First-principles data

CdZn5O6 (space group P3m1) was studied in PBEsol, where its lowest optical-branch frequency at the BZ center (negative for an imaginary mode) equals 34.96 cm^-1, its average κL at 300 K equals 13.26 W/m·K, its κ_lat ⊥ c at 300 K equals 16.58 W/m·K and its average lattice thermal conductivity of the isotopically pure crystal at 300 K equals 14.22 W/m·K.
chalcopyrite zinc tin phosphide (uniaxial [110] strain of +3%) was studied in PBEsol, where its lowest optical-branch frequency at the BZ center (negative for an imaginary mode) equals 80.51 cm^-1, its average κL at 300 K equals 34.41 W/m·K, its κ_lat ⊥ c at 300 K equals 33.99 W/m·K, its κL along the c axis at 300 K equals 35.25 W/m·K and its average lattice thermal conductivity of the isotopically pure crystal at 300 K equals 39.16 W/m·K. As measured, unstrained ZnSnP2 (I-42d) has a thermal conductivity of 4.2 W/(m K) (polycrystal, 300 K, flash thermal diffusivity).
Na2O4Pd3 (space group Immm) (uniaxial [001] strain of +1%) was studied in r²SCAN, where its lowest optical-branch frequency at the BZ center (negative for an imaginary mode) equals 75.77 cm^-1.
AsB4PSb2 (space group R3m) (uniaxial [11-20] strain of -1%) was studied in HSE06, where its lowest optical-branch frequency at the BZ center (negative for an imaginary mode) equals 83.89 cm^-1.
L21 GaNbNi2 was studied in PBEsol, where its lowest optical-branch frequency at the BZ center (negative for an imaginary mode) equals 125.7 cm^-1.
Cd3Cu2O6Zn (space group C2) was studied in MACE-MPA-0 (machine-learned potential), where its lowest optical-branch frequency at the BZ center (negative for an imaginary mode) equals 31.45 cm^-1.
Within EAM (force field), CoCuPtTi (space group F-43m) is found to have a lowest optical-branch frequency at the BZ center (negative for an imaginary mode) of 145.8 cm^-1.
Within HSE06+D3, Br2Sr2Te (space group R-3m) (uniaxial [0001] strain of +2.25%) is found to have a lowest optical-branch frequency at the BZ center (negative for an imaginary mode) of 51.91 cm^-1.
Within MACE-MPA-0 (machine-learned potential), In3MgO (space group Pm-3m) is found to have a lowest optical-branch frequency at the BZ center (negative for an imaginary mode) of 54.46 cm^-1.
AsIn2P (space group R3m) was studied in PBEsol, where its lowest optical-branch frequency at the BZ center (negative for an imaginary mode) equals 36.29 cm^-1.
Br2CsK (space group R-3m) was studied in PET-MAD-S 1.6 (machine-learned potential), where its lowest optical-branch frequency at the BZ center (negative for an imaginary mode) equals 60.20 cm^-1.
AsLaPd (space group F-43m) was studied in r²SCAN, where its lowest optical-branch frequency at the BZ center (negative for an imaginary mode) equals 98.95 cm^-1.
Al3VO4Cl4 (space group Fmm2) was studied in MACE-MPA-0+D3(BJ) (machine-learned potential), where its lowest optical-branch frequency at the BZ center (negative for an imaginary mode) equals 92.27 cm^-1.
Within r²SCAN, ScNi4Au (space group F-43m) (+2.4% uniaxial strain along [111]) is found to have a lowest optical-branch frequency at the BZ center (negative for an imaginary mode) of 107.9 cm^-1.
Within PET-MAD-S 1.6+D3(BJ) (machine-learned potential), AsS3Zn (space group C2/m) (under biaxial strain of +1% in the (001) plane) is found to have a lowest optical-branch frequency at the BZ center (negative for an imaginary mode) of 51.60 cm^-1.
Within PBEsol, Cu2HfP2 (space group P-3m1) (pressurized to 2 GPa) is found to have a lowest optical-branch frequency at the BZ center (negative for an imaginary mode) of 117.4 cm^-1.